We ran DFT (PBEsol) on a La-on-Ba substitution ($\mathrm{La_{Ba}}$) in BaMg$_{2}$Zn$_{2}$Si$_{3}$ [P-4m2, tetragonal] (1 in 4) and found that its unit-cell parameter a is 4.434 Å, its lattice parameter c is 8.104 Å, its ⟨d⟩ from the doped site to its 16 NNs is 3.360 Å and its ΔV/V (per-atom volumes) is -1.493 %.
We ran DFT (PBEsol) on AlIn2Ga5As8 [I-4m2] (remark: doubtful: the gap is so narrow that the bands may be inverted) and found that its electron band mass is 0.02 m0.
We ran r2SCAN+D3(BJ) on Al$_{2}$B$_{2}$P$_{3}$N [Fmm2, orthorhombic] and found that its harmonic mean of the directional hole effective masses is 0.395 m0 and its excess enthalpy over a mechanical mixture of P-4m2 AlBN$_{2}$ and P-4m2 AlBP$_{2}$ is 157.6 meV per atom.
We ran DFT (PBEsol) on fluorite-type AuGa$_{2}$ (110) (11.0 Å film) (remark: doubtful: it includes the strain energy of another functional's geometry) and found that its surface energy γ is 0.93 J/m^2.
We ran DFT (PBE) on a (010) film of TiAl$_{2}$ (about 12 Å thick, with Ni for the outermost Al) and found that its density of states within about 0.2 eV of the Fermi energy is 0.770 states/eV per atom.
When a neutral W-on-Ge antisite ($\mathrm{W_{Ge}}$) (next to 2 Ge, 3 Si and 5 W) in WGeSi [Amm2, orthorhombic] (24-atom cell, from the pure elements) is calculated with DFT (PBE) (remark: doubtful: it includes the strain energy of another functional's geometry), the E$_{f}$ is 2.37 eV.
We ran PET-OMat-S (machine-learned potential) on AlBN2 [P-4m2] and found that its mean atomic volume is 8.2 A^3/atom.
We ran DFT (PBEsol) on the (010) face of TiO$_{2}$ (titania) [Pnma, orthorhombic] (5.6 Å film) and found that its mean nearest-neighbor separation is 1.807 Å, its slab thickness between the outermost nuclei is 4.963 Å and its minimum nearest-neighbour distance is 1.803 Å.
When AlB2-type zirconium diboride [P6/mmm, hexagonal] is calculated with r2SCAN meta-GGA, the unit-cell parameter a is 3.168 Å, the lattice parameter c is 3.551 Å, the crystal density is 6.071 g/cc, the mean nearest-neighbor separation is 2.069 Å and the minimum nearest-neighbour distance is 1.829 Å. In the lab, ZrB2 (P6/mmm) shows a = 3.17, c = 3.532 Å (polycrystal, X-ray diffraction) and a density of 6.09 g/cm³ (hexagonal, from X-rays).
When the neutral Si vacancy ($\mathrm{V_{Si}}$) (site 4 of 5) in GeSi$_{5}$N$_{8}$ [Pm, monoclinic] (28-atom cell, from the pure elements) is calculated with PET-OMat-S (machine-learned potential), the E$_{f}$ is 11.17 eV.
We ran DFT (PBEsol) on the (111) face of Cu (copper) [Fm-3m, cubic] (16.4 Å film) and found that its surface energy γ is 1.58 J/m^2. In experiments on Cu (Fm-3m), the mean surface energy is 1.73 J/m².
We ran revTPSS on Si$_{3}$Ge$_{2}$Sn (11-20) [P3m1, trigonal] (8.1 Å film, hydrogen-capped) (remark: doubtful: it includes the strain energy of another functional's geometry) and found that its surface energy referenced to the bulk and molecular H$_{2}$ is 0.183 J/m^2.
When a (110) film of LiIrGa$_{2}$ (about 8 Å thick, with Cd for the outermost Li) is calculated with RPBE, the work function is 3.98 eV.
We ran DFT (PBEsol) on GeSb$_{2}$Se$_{2}$Te$_{2}$ (10-11) [R-3m, rhombohedral] (3.5 Å film) and found that its work function is 4.79 eV.
When MgHgZn$_{2}$S$_{4}$ [P3m1, trigonal] is calculated with DFT (PBE), the calculated largest energy gap near the Fermi level is 0.930 eV and the calculated E$_{gap}$ (HOMO-LUMO) is 0.930 eV.
When SiPb (11-20) [P6$_{3}$mc, hexagonal] (6.6 Å film) is calculated with DFT (PBE), the surface energy γ is 0.56 J/m^2.
We ran revTPSS on a Te-on-Se substitution ($\mathrm{Te_{Se}}$) in PdSe$_{2}$ (palladium diselenide) [Pa-3, cubic] (1 in 16) (remark: doubtful: it includes the strain energy of another functional's geometry) and found that its substitution energy is -0.03 eV.
When SrCaBr$_{4}$ (11-20) [R-3m, rhombohedral] (10.4 Å film) is calculated with HSE06@PBE, the IP is 6.78 eV.
We ran DFT (PBEsol) on Cu$_{2}$InAlO$_{4}$ [C2/m, monoclinic] (remark: without LO-TO splitting) and found that its top zone-centre optical mode is 709 cm-1.
We ran HSE06@PBE on Ge$_{5}$Si (010) [Imm2, orthorhombic] (12.1 Å film, hydrogen-capped) and found that its EA is 3.49 eV.
We ran r2SCAN meta-GGA on L10 PdPt and found that its Voigt–Reuss–Hill shear modulus is 58.84 GPa, its isotropic Young's modulus in the Voigt–Reuss–Hill (VRH) scheme is 162.8 GPa, its ν$_{H}$ is 0.383, its polycrystalline longitudinal elastic wave velocity v$_{l}$ is 4.327 km s⁻¹, its transverse sound velocity v$_{t}$ of the polycrystalline aggregate is 1.883 km s⁻¹ and its Θ$_{D}$ (elastic) is 256.3 K.
We ran DFT (PBE) on B20 nickel monosilicide (001) (4.5 Å film) and found that its work function is 4.73 eV. In the lab, NiSi (Pnma) shows a work function of 4.84 eV (approximate value).
When CuAl (11-20) [R-3m, rhombohedral] (5.5 Å film) is calculated with PET-MAD-S 1.6 (machine-learned potential), the surface energy γ is 1.38 J/m^2.
When fluorite-type Al$_{2}$Cu is calculated with r2SCAN meta-GGA, the E$_{f}$ is -0.21 eV per atom. In experiments on Al2Cu (θ, I4/mcm), the formation enthalpy is -0.139 eV/atom.